Computed values

revPBE run on cubic rhenium trioxide (No. 221), at 5 GPa (remark: doubtful) finished: density of states within about 0.2 eV of the Fermi level = 0.218 states/eV per atom
PBEsol run on Ni3Cd3AlAs (No. 25) finished: theoretical band gap = 0.0 eV
LAK run on VSn2NbS8 (No. 10) finished: density of states within about 0.4 eV of the Fermi level = 0.177 states/eV per atom, spin polarisation near the Fermi level = 70.33 %, largest spin moment on one atom = 1.627 μB
PBEsol run on Cu2O (Pn-3m), -1.5% uniaxial strain along [111] (remark: without LO-TO splitting) finished: top optical phonon = 662 cm⁻¹ [experiment: unstrained Cu2O (cuprite, Pn-3m): highest zone-centre phonon 605 cm⁻¹ (single crystal, infrared reflectance with Kramers-Kronig transformation)]
PBEsol run on LaCd2Ge2 (No. 164) finished: resistivity times mean free path, ρλ (along c) = 14.46 10⁻¹⁶ Ω m²
PBE+U run on SnCrO2F2 (C2/c) finished: largest spin moment on one atom = 2.910 μB
LDA run on WMoSe4 (No. 187) (remark: doubtful: it includes the strain energy of another functional's geometry) finished: energy of formation = -0.7 eV per atom
GFN1-xTB (tight binding) run on InB3P4 (R3m) finished: elastic constant C11 = 210.3 GPa, elastic constant C12 = 68.70 GPa, elastic constant C13 = 7.46 GPa, elastic constant C33 = 37.65 GPa, elastic constant C44 = -1.98 GPa
PBE run on Ti2CoCu (P4/mmm) (remark: doubtful) finished: net moment = 0.1 μB per atom
vdW-DF-C09 run on PtRhNiAl3 (No. 156) finished: volume = 13 Å³ per atom
HSE06@PBE run on Ge3SiO8 (No. 5), -0.8% biaxial strain in the (010) plane finished: theoretical smallest direct gap = 5.498 eV
r2SCAN run on InBSb2 (No. 160) finished: energy of formation = 0.4 eV per atom
HSE06 run on Mg4TeSe3 (R3m), -3% biaxial strain in the (0001) plane finished: theoretical band gap = 2.2 eV
PBEsol run on SrY2CoO5 (Immm), +2.4% biaxial strain in the (001) plane, other dimensions held finished: density of states within about 0.2 eV of the Fermi level = 0.199 states/eV per atom, spin polarisation near the Fermi level = -49.41 %, energy relative to the unstrained cell = 15.28 meV/atom, mean in-plane stress, positive in tension = 7.488 GPa
revPBE+D3(BJ) run on Sn2GeSiO8 (No. 10) finished: mean electron mass = 0.20 electron masses
PBEsol run on Al2InGa3As6 (P31m), +1.6% biaxial strain in the (0001) plane, other dimensions held finished: lowest optical phonon at the zone centre (negative if imaginary) = 53.89 cm⁻¹